We ran PBE on a (110) slab of Nb3 Ta1 [Fm-3m, cubic] (film 7.0 angstroms in thickness) and found that its E_vac − E_F is 4.65 eV.
When a (0001) slab of Ru (film 4.2 angstroms in thickness) is calculated with WC, the E_vac − E_F is 5.34 eV. When the (0001) surface of Ru (P63/mmc) is measured, the work function is 5.4 eV ((0001) face).
When the (010) surface of TaNbWC3 [Imm2] (8.9 Å film) is calculated with WC, the E_vac − E_F is 3.80 eV.
We ran vdW-DF on a sheet of Hf2VSe6 [C2/m] (2 layers) and found that its E_vac − E_F is 5.68 eV.